CaPd₂Si₂ (I4/mmm) by PET-OMAD-S (machine-learned potential) → bulk modulus K 109 GPa
Ir₂CuAl (P4/mmm) by PET-OMAD-S (machine-learned potential) → bulk modulus K 232 GPa
rock-salt KBr (Fm3̄m) by DFT (PBE) → bulk modulus K 13 GPa; vs measured: bulk modulus 14.64 GPa (295 K, isothermal)
NiAgCu₂ (P4/mmm) by MACE-MPA-0 (machine-learned potential) → bulk modulus K 129 GPa
YLuCo₆B₄ (P6/mmm) by DFT (PBEsol) → bulk modulus K 230 GPa
GaBP₂ (P4̄m2), -1.5% (001) biaxial strain by DFT (PBEsol) → bulk modulus K 127 GPa
CaRh₂Si₂ (I4/mmm) by PET-OMAD-S (machine-learned potential) → bulk modulus K 125 GPa
β-HgS (F4̄3m) by DFT (PBEsol) → bulk modulus K 60 GPa; vs measured: HgS (cinnabar, P3121): bulk modulus 19.4 GPa (diamond-anvil powder XRD)
GaN, -3% (0001) biaxial strain by DFT (PBEsol) → bulk modulus K 228 GPa; vs measured: unstrained GaN (wurtzite, P63mc): bulk modulus 210 GPa (Brillouin scattering)
AlB2-type YB₂ by DFT (PBEsol) → bulk modulus K 173 GPa
Tl₂CdCl₄ (I4/mmm) by vdW-DF2 → bulk modulus K 23 GPa
ordered Sn₀.₂₅Si₀.₇₅ (P4̄m2) by PET-OMAD-S (machine-learned potential) → bulk modulus K 71 GPa
LiMgPdSn (F4̄3m) by DFT (PBEsol) → bulk modulus K 83 GPa
TiNb₂ (P3̄m1), keeping the TiW₂ lattice by MACE-MPA-0 (machine-learned potential) → bulk modulus K 249 GPa
zinc-blende BeTe by DFT (PBEsol) → bulk modulus K 61 GPa; vs measured: bulk modulus 66.8 GPa (zinc blende (B3), powder, 300 K)
Zr₂VCN₂ (I4mm) by DFT (PBEsol) (remark: doubtful) → bulk modulus K 261 GPa